DFT results

## cubic LaTiO3 (Pm-3m), at 8 GPa
PBEsol+DMFT results
calculated band gap: 0.00 eV
experiment: LaTiO3 (Pnma) at ambient pressure: band gap 0.2 eV (300 K, optical conductivity)

## V2CoSi2 (P4/mbm)
PBEsol results
formation energy: -0.52 eV/atom

## BiLa6SbSe6 (Cm)
r2SCAN results
volume: 36.5 Å³/atom

## tetragonal PbCsI3
r2SCAN results
shear modulus (Hill average): 6.89 GPa
Young's modulus (Hill average): 18.14 GPa
energy relative to the Pnma structure: 24.90 meV/atom
Poisson's ratio (Hill average): 0.316
longitudinal speed of sound in a polycrystal: 2.302 km/s